compound	symmetry	case	theory	remark	result	measured
CdHgS2	R3m	-	PET-OMat-S (machine-learned potential)	-	elastic constant C44 14.87 GPa; Poisson's ratio (Hill average) 0.348; longitudinal speed of sound in a polycrystal 3.544 km/s; transverse speed of sound in a polycrystal 1.709 km/s; elastic Debye temperature 191.8 K	-
marcasite-type chromium diantimonide	-	-	DFT-LDA	-	volume 21 Å³/atom	volume 22.59 Å³/atom (diffraction)
BaHfSiCl	R3m	-	revTPSS	doubtful: it includes the strain energy of another functional's geometry	formation energy -0.7 eV/atom	-
Mn2GaAl2Pb	P4mm	on the lattice of Mn2GaAl2Ge	DFT (PBEsol)	-	density of states within about 0.2 eV of the Fermi level 0.306 states/eV per atom; spin polarisation near the Fermi level -9.94 %; largest spin moment on one atom 1.931 μB	-
GaScN2	Pmc21	with the lattice vectors of GaAlN2	DFT (PBE)	-	hole mass (harmonic mean over directions) 1.711 m_e	-
Mo3ReS5Se3	P3m1	ε_[1-100] = +3%, uniaxial	PBE+D3(BJ)	-	density of states within about 0.4 eV of the Fermi level 0.238 states/eV per atom; spin polarisation near the Fermi level 14.08 %; largest spin moment on one atom 0.296 μB; energy relative to the unstrained cell 6.927 meV/atom; uniaxial stress, positive in tension 3.983 GPa	-
Hf2NbVN4	C2/m	-	DFT (PBEsol)	-	formation energy -1.5 eV/atom	-
SnGeC2	Cm	-0.5% biaxial strain in the (001) plane	rev-vdW-DF2	-	calculated band gap 2.2 eV	-
RuNi3SiGe3	Pm	-	DFT (PBEsol)	-	density of states within about 0.2 eV of the Fermi level 0.280 states/eV per atom	-
Ga2NP	P3m1	(0001) in-plane biaxial strain of -1%	PET-OMat-S (machine-learned potential)	-	volume 16 Å³/atom	-
NaH2As3O9	P-1	(001) in-plane biaxial strain of +0.5%	SevenNet-l3i5+D3(BJ) (machine-learned potential)	-	volume 12 Å³/atom	unstrained NaH2As3O9 (P-1): volume 11.56 Å³/atom (diffraction)
mercury sulfide	P63mc	+2.25% (0001) biaxial strain, out-of-plane dimension fixed	DFT (PBEsol)	-	energy relative to the unstrained cell 10.23 meV/atom; mean in-plane stress, positive in tension 2.796 GPa	-